DFT results

ideal β-cristobalite GaPO4
functional: HSE06+BSE
binding energy of the lowest direct exciton: 1.639 eV
refractive index at 589 nm with excitons: 1.506
experiment: GaPO4 (quartz type, P3121): refractive index = 1.603 (at 589 nm)

MgNbN2 (space group R-3m)
functional: DFT-PBEsol
volume: 10.3 Å³/atom

rutile GeO2 (space group P42/mnm), +3% shear strain between [001] and [100]
functional: DFT (LDA)
computed smallest direct gap: 1.722 eV
experiment: unstrained GeO2 (rutile, P42/mnm): band gap = 4.68 eV

ZnCsI3 (space group Cmc21), under 6 GPa pressure
functional: DFT (r2SCAN)
volume: 33.7 Å³/atom

α-HgS, [0001]–[1-100] shear strain: +0.75%
functional: SevenNet-l3i5+D3(BJ) (machine-learned potential)
remark: without LO-TO splitting
highest zone-center phonon frequency: 326 cm-1
experiment: unstrained HgS (P3121): highest zone-centre phonon = 342 cm⁻¹ (Raman and infrared spectroscopy)

vacancy-ordered double perovskite SnRb2Cl6, under uniaxial strain of +2% in the [001] direction
functional: DFT (r2SCAN)
density: 3.139 g/cm³
mean distance to the nearest neighbour: 2.700 Å
shortest distance from Sn to its first shell of neighbours: 2.445 Å
longest distance from Sn to its first shell of neighbours: 2.456 Å
mean transverse strain: -0.605 %

CrY2N (space group R-3m)
functional: DFT (LDA)
remark: doubtful: it includes the strain energy of another functional's geometry
formation energy: -0.40 eV/atom

InKCs2Br4 (space group P2/m), under 1.5 GPa pressure
functional: PET-OMAD-S (machine-learned potential)
volume: 36.9 Å³/atom

Pt3Ta (space group P4/mmm)
functional: PET-MAD-S 1.6 (machine-learned potential)
volume: 15.8 Å³/atom
experiment: Pt3Ta (Pmmn): volume = 15.39 Å³/atom (diffraction)

Ta2Mo3C2N3 (space group P-6m2)
functional: hybrid DFT (HSE06)
volume: 10.4 Å³/atom

Ir3Si (space group I4/mcm)
functional: DFT-PBEsol
phonon-limited resistivity at 300 K: 77.5 μΩ cm

In2AuLa3 (space group P4/mmm)
functional: hybrid DFT (HSE06)
remark: without LO-TO splitting
highest zone-center phonon frequency: 113 cm-1

MoCu2 (space group I4/mmm)
functional: hybrid DFT (HSE06)
computed band gap: 0.00 eV

B4PAs2Sb (space group R3m), -0.5% (11-20) biaxial strain
functional: SevenNet-l3i5 (machine-learned potential)
volume: 14.2 Å³/atom

Ga3BP3Bi (space group Amm2)
functional: rev-vdW-DF2
computed band gap: 0.32 eV

Al2Sr2Si2PN5 (space group P1)
functional: vdW-DF3-opt1
remark: doubtful: it includes the strain energy of another functional's geometry
formation energy: -1.26 eV/atom

HgCd4Se5 (space group R3m), under 8 GPa pressure
functional: DFT-PBEsol
remark: without LO-TO splitting
highest zone-center phonon frequency: 227 cm-1

BiBa2I (space group R-3m)
functional: DFT-PBEsol
hole mass (harmonic mean over directions): 0.449 m_e
shear modulus (Hill average): 12.12 GPa
Young's modulus (Hill average): 30.61 GPa
elastic constant C11: 41.46 GPa
elastic constant C12: 13.53 GPa

Ge7STe6 (space group R-3m)
functional: DFT-PBEsol
volume: 24.7 Å³/atom

MgIn2 (space group Cmmm)
functional: DFT (r2SCAN)
density of states within about 0.2 eV of the Fermi level: 0.380 states/eV per atom
Drude plasma energy (mean over directions): 8.185 eV
resistivity times mean free path, ρλ (mean over directions): 9.960 10⁻¹⁶ Ω m²

Mn5Sc (space group F-43m)
functional: DFT (r2SCAN)
remark: not the ground state; doubtful
volume: 16.8 Å³/atom

Ga2In3P4Sb (space group R3m)
functional: DFT-PBEsol
computed band gap: 0.00 eV

Cd3N2 (space group P63/mmc)
functional: MACE-MPA-0 (machine-learned potential)
elastic constant C44: 31.84 GPa
Poisson's ratio (Hill average): 0.360
longitudinal speed of sound in a polycrystal: 4.443 km/s
transverse speed of sound in a polycrystal: 2.078 km/s
elastic Debye temperature: 272.0 K

CdAg2I4 (space group P-42m)
functional: TM
formation energy: -0.47 eV/atom